Task: estimate the PBEsol result for the (11-20) face of Cd2STe (space group R3m) (film thickness 6.5 Å).
Answer: computed smallest valence-to-conduction band gap at the same k-point 1.522 eV

Q: What does HISS+SOC give for TiSnPtSe6 (space group P312)?
A: The computed smallest valence-to-conduction band gap at the same k-point is 1.324 eV and the harmonic average of the effective mass of holes over crystal directions is 0.411 m0.

Task: estimate the r2SCAN result for the (001) face of CdTe (space group Pnma) (film thickness 11.5 Å).
Answer: computed smallest valence-to-conduction band gap at the same k-point 1.655 eV
Experimentally, bulk CdTe (F-43m) has a band gap of 1.44 eV (298 K).

Q: What does HSE06 give for the (010) face of SrAgBiSe3 (space group P21/m) (film thickness 10.4 Å)?
A: The computed smallest valence-to-conduction band gap at the same k-point is 2.171 eV.

Q: What does r2SCAN+D3(BJ) give for a two-dimensional (2D) nanosheet of MgWO4 (space group C2/c) (1L)?
A: The computed smallest valence-to-conduction band gap at the same k-point is 4.559 eV.
In the lab, MgWO4 (P2/c) shows an optical gap of 4.17 eV (at an unstated temperature, by ultraviolet–visible spectroscopy, on a sample made by solid-state reaction).

Task: estimate the HISS+SOC result for the (010) face of BeCdHgTe3 (space group Cm) (film thickness 4.3 Å).
Answer: computed smallest valence-to-conduction band gap at the same k-point 2.886 eV

Q: What does r2SCAN give for the (001) surface of Pb5S4Te (space group Immm) (10.6 Å film) (remark: doubtful: the gap is so narrow that the bands may be crossed or inverted)?
A: The computed smallest valence-to-conduction band gap at the same k-point is 0.021 eV.

Q: What does HSE12s+SOC give for the (11-20) face of GaBNP (space group P3m1) (film thickness 9.5 Å)?
A: The computed smallest valence-to-conduction band gap at the same k-point is 2.078 eV.